Q: What does DFT (PBE) give for TiGaAl₂Sb₄ (space group P-4m2, No. 115)?
A: The incompressibility is 47 GPa.

Q: What does PET-MAD-S 1.6 (machine-learned potential) give for cubic tungsten trioxide?
A: The incompressibility is 221 GPa.
As measured, WO3 (P21/c) has a bulk modulus of 27 GPa.

Q: What does PET-OMAD-S (machine-learned potential) give for Nb₂TaRu₃ (space group P4/mmm, No. 123)?
A: The incompressibility is 240 GPa.

Q: What does r2SCAN meta-GGA give for LaSnPb2 (space group P4/mmm)?
A: The incompressibility is 54 GPa.

Q: What does SevenNet-l3i5 (machine-learned potential) give for ZrPbSi₂O₈ (space group Pmmm, No. 47)?
A: The incompressibility is 176 GPa.

Task: estimate the MACE-MPA-0 (machine-learned potential) result for GeTi₂O₆ (space group C2, No. 5).
Answer: incompressibility 19 GPa

Task: estimate the MACE-MPA-0 (machine-learned potential) result for MnPdNi₆ (space group P4/mmm, No. 123).
Answer: incompressibility 184 GPa

Q: What does PET-OMat-S (machine-learned potential) give for HfCrC₂ (space group P4/mmm, No. 123) (remark: not the ground state)?
A: The incompressibility is 232 GPa.

Q: What does DFT-LDA give for SiSn (space group P6₃mc, No. 186)?
A: The incompressibility is 66 GPa.

Task: estimate the GFN1-xTB (tight binding) result for AlGa2P3 (space group P3m1).
Answer: incompressibility 69 GPa

Q: What does DFT (PBE) give for t-tellurium?
A: The incompressibility is 20 GPa.
When it is measured, the bulk modulus is 23 GPa (298 K).

Q: What does PET-MAD-S 1.6 (machine-learned potential) give for LiBaGaF₆ (space group P-31m, No. 162)?
A: The incompressibility is 33 GPa.

Task: estimate the PET-MAD-S 1.6 (machine-learned potential) result for Ga6PAs2Sb3 (space group Pm).
Answer: incompressibility 57 GPa

Task: estimate the DFT (PBEsol) result for NbAs (space group P63/mmc).
Answer: incompressibility 173 GPa
In the lab, NbAs (tetragonal, I41md) shows a bulk modulus of 180 GPa (high-pressure XRD).

Q: What does r2SCAN meta-GGA give for Si₇Ge (space group P-43m, No. 215)?
A: The incompressibility is 94 GPa.

Task: estimate the PET-MAD-S 1.6 (machine-learned potential) result for TaNbC2 (space group P-6m2).
Answer: incompressibility 245 GPa

Task: estimate the DFT (PBE) result for nickel disilicide (NiSi₂) (space group Fm-3m, No. 225).
Answer: incompressibility 144 GPa

Task: estimate the MACE-MPA-0 (machine-learned potential) result for CaSrRu₂O₆ (space group Fm-3m, No. 225).
Answer: incompressibility 173 GPa

Q: What does PET-OMat-S (machine-learned potential) give for HfVN2 (space group Imm2)?
A: The incompressibility is 266 GPa.

Task: estimate the DFT (PBE) result for ZnPb (space group Pm-3m).
Answer: incompressibility 43 GPa

Q: What does PBEsol+D3(BJ) give for layered hexagonal aluminum nitride (at 10 GPa)?
A: The incompressibility is 263 GPa.
Experimentally, AlN (wurtzite, P63mc) at ambient pressure has a bulk modulus of 210 GPa (derived from measured elastic constants).

Q: What does rev-vdW-DF2 give for lead sulfide (PbS) (space group Fm-3m, No. 225) (on the lattice of PbSe)?
A: The incompressibility is 35 GPa.
Experiment gives unstrained PbS (Fm-3m) a bulk modulus of 52.8 GPa.

Q: What does r2SCAN meta-GGA give for TaNb (space group Cmmm, No. 65)?
A: The incompressibility is 188 GPa.

Task: estimate the Stillinger-Weber (force field) result for Hg4S3Se (space group P3m1).
Answer: incompressibility 64 GPa